- Sc2V2SnGe (I4mm): r2SCAN meta-GGA net magnetic moment 0.00 μB per atom
- MgBe4C2HF (P63mc): r2SCAN meta-GGA net magnetic moment 0.00 μB per atom
- perovskite strontium cobaltite: r²SCAN+U net magnetic moment 0.58 μB per atom [measured: saturation moment per atom = 0.5 μB (cubic perovskite)]
- Ba2Au (P4/nmm, no. 129): r2SCAN meta-GGA net magnetic moment 0.00 μB per atom